We ran r2SCAN+rVV10 on the (111) surface of Ce3B2C3 (Cmmm) and found that its γ_surf is 1.17 J m-2.
When InAs with 47% GaAs, doped with 10^19.3 cm⁻³ Zn, grown at 700 °C with anion share 0.8 is calculated with VASP (PBEsol), the log₁₀ of the free-hole density n_h in cm⁻³ is 19.30, the acceptor ionization energy is 0.0181 eV, the log10 dopant solubility [cm^-3] is 20.59 and the solute supersaturation Δμ is -0.574 eV.
When Mg3Pd2Hg (P4/mmm) is calculated with r2SCAN, the atomic volume is 17.2 Å³/atom.
We ran r2SCAN+U ΔSCF, scaled to measurement on NaBO2 (sodium metaborate) (R-3c) and found that its estimated lowest Eu²⁺ 4f→5d absorption energy is 2.76 eV.
We ran r2SCAN on MgRh6As4 (P-6m2) and found that its magnetization M is 0.00 μ_B/atom.
In the lab, Pr4O4Se3 (Amm2) shows a band gap of 1.87 eV (diffuse reflectance). We ran HSE06 on Pr4O4Se3 (Amm2) (remark: 4f levels left out) and found that its computed bandgap is 2.23 eV.
When NiBe (nickel beryllide) (Pm-3m) is calculated with PBE, the heat of formation is -0.47 eV/atom.
We ran r2SCAN on LiCaN (Pnma) and found that its computed lowest direct bandgap is 1.91 eV.
When CsAu2Sn (Cmcm) is calculated with r2SCAN, the atomic volume is 35.8 Å³/atom.
When SiO2: α-quartz with 1 C, 1 Na and 1 O added, in charge state +1, structure 32755b is calculated with our DFT code (PBEsol), the energy relative to the starting structure is -0.02 eV.
When SiC: 4H-SiC with 3 O added, structure 51ecd9 is calculated with our DFT code (PBEsol), the energy relative to the starting structure is -0.08 eV.
When ZnSnF6 (zinc hexafluorostannate) (R-3) is calculated with PBE0, the heat of formation is -2.58 eV/atom.
We ran r2SCAN+rVV10 on Li4Re4O7SeF16 (Pma2) (treated as non-magnetic) and found that its heat of formation is -2.37 eV/atom.
When SnSe, doped with 10^19.03 cm⁻³ Na, grown at 380 °C with anion share 1 and 10^−2 bar of hydrogen, annealed at 250 °C is calculated with VASP (PBEsol with hybrid band edges), the log₁₀ of the free-hole density n_h in cm⁻³ is 19.04, the log10 of the compensating charge concentration in cm⁻³ is 12.97, the log10 dopant solubility [cm^-3] is 19.72 and the solute supersaturation Δμ is -0.193 eV.
As measured, BaGa2GeSe6 (trigonal, R3) has a density of 5.201 g/cm³ (X-ray density). When BaGa2GeSe6 (P1) is calculated with r2SCAN+rVV10, the density is 5.15 g cm⁻³, the energy above the convex hull of competing phases is -6 meV atom⁻¹ and the cohesive energy E_c is 3.84 eV/atom.
When a crystal of WSe2 with tantalum doping of 10^17.1 per cm³, thermally annealed at 425 °C following 600 °C growth at anion share 0.3 under hydrogen at 10^−3.5 bar is calculated with our DFT code (r2SCAN) (remark: in holes, at the solubility limit), the base-10 logarithm of the doping limit per cm³ is 20.58.
When BaW2S7(0 0 1) (C2) is calculated with r2SCAN+rVV10, the γ_surf is 0.09 J m-2.
When HF with O=C(O)C(F)F at 270 °C and 15000 Pa is calculated with PySCF (B3LYP, small basis) (remark: the pressure is the additive's, beside 1,000 Pa of HF), the additive's share of the nitride etching rate is 0.65, the energy of the helper-assisted saddle point on oxide is 0.08 eV, the log10 of the nitride etch rate in nm/min is -1.52 and the log₁₀ of the nitride selectivity S_nitride is 2.12.
We ran r2SCAN on BeRh2O4 (Fd-3m) and found that its magnetization M is 0.00 μ_B/atom.
When a crystal of SnS with sodium doping of 10^19.72 per cm³, thermally annealed at 250 °C following 700 °C growth at anion share 1 under hydrogen at 10^−2 bar is calculated with VASP (PBEsol with hybrid band edges) (remark: hydrogen from H2 or its compound with the anion, whichever gives it the lower chemical potential), the log₁₀ of the free-hole density n_h in cm⁻³ is 19.97, the log10 of the compensating charge concentration in cm⁻³ is 15.05 and the solute supersaturation Δμ is -0.340 eV.
We ran r2SCAN on NaHf3P4(0001) (R-3m) and found that its E_vac − E_F is 1.70 eV.
When Si: the Si(001) surface with 1 Sb, 1 Si and 3 H added, structure a7790f is calculated with r2SCAN, the energy relative to the starting structure is -0.49 eV.
When YMgGeCl(01-12) (P3m1) is calculated with r2SCAN, the γ_surf is 0.54 J m-2.
When beta-cesium lead bromide is calculated with HSE06, the computed lowest direct bandgap is 2.38 eV.
Measurements on CuSe2Cl (P21/c) find a band gap of 1.45 eV. When CuSe2Cl (P21/c) is calculated with HSE06, the computed bandgap is 1.54 eV.
When In3SnCl5(0 1 0) (Pc) is calculated with r2SCAN+rVV10, the γ_surf is 0.12 J m-2.
When K4NaAlS4 (I222) is calculated with r2SCAN, the density is 1.98 g cm⁻³, the energy above the convex hull of competing phases is 3 meV atom⁻¹ and the cohesive energy E_c is 3.42 eV/atom.
When Ti5(CN2)N5 (Pmmm) (compare: mixture) is calculated with BEEF-vdW against the same mixture, the BEEF-vdW decomposition energy ΔE_d (compound minus competing-phase mixture) is 92 meV atom⁻¹.
We ran r2SCAN on SrAl2SiC3 (P4_2/mmc) and found that its heat of formation is -0.14 eV/atom.
As measured, B6P (R-3m) has a density of 2.599 g/cm³ (boron carbide type, 300 K, pycnometric). We ran r2SCAN+rVV10 on B6P (R-3m) and found that its density is 2.61 g cm⁻³, its energy above the convex hull of competing phases is -184 meV atom⁻¹ and its cohesive energy E_c is 6.23 eV/atom.
Experiment gives Cd(IO3)2 (P212121) a volume of 15.86 Å³/atom (diffraction). We ran r2SCAN+rVV10 on Cd(IO3)2 (cadmium iodate) (Fdd2) and found that its atomic volume is 14.8 Å³/atom.
When NbS2Cl2 (C2/m) is calculated with r2SCAN+rVV10, the heat of formation is -1.28 eV/atom.